[DFT-PBEsol] MoO2 in Pa-3: volume = 10.2 Å³ per atom [experimental value: MoO2 (P21/c): volume = 10.83 Å³/atom (diffraction)]
[SCAN] NaLaTi2O6 in P4/mmm, on the lattice of NaLaSn2O6 (remark: doubtful): hole mass (harmonic mean over directions) = 1.550 m_e
[DFT-HSE06] BeMg4Te5 in I-4: calculated smallest direct gap = 3.398 eV
[DFT (LDA)] Mg2HgZnTe4 in Pm (remark: doubtful: it includes the strain energy of another functional's geometry): formation energy = -0.53 eV per atom
[HISS] Mn2CoS2O4 in Cm, +1.6% [010] uniaxial strain (remark: doubtful: the k-mesh, or the interpolation on it, may be too coarse): net magnetic moment = 0.70 μB per atom
[DFT-r2SCAN] FePd4Co4 in C2/m: volume = 13.0 Å³ per atom
[TM] Rb4SnPb3Br12 in I4/m (remark: doubtful: it includes the strain energy of another functional's geometry): formation energy = -1.41 eV per atom
[PET-OMat-S (machine-learned potential)] NbNi2Si3 in R3m: bulk modulus = 157 GPa
[r2SCAN+D3(BJ)] Ag2TeBr6 in R-3, ordered R3 structure with 67% unlike-atom pairs: volume = 29.2 Å³ per atom
[SG4] InAlPSb in P21/m, (001) plane strained biaxially by -1%: density of states within about 0.2 eV of the Fermi level = 0.332 states/eV per atom
[DFT-PBEsol] InAl2As3 in Imm2, uniaxially strained by +2% along [001], zero transverse strain: lowest optical phonon at the zone centre (negative if imaginary) = 66.15 cm⁻¹
[DFT-r2SCAN] ordered Sn0.5Si0.5O2 in P312: calculated band gap = 2.66 eV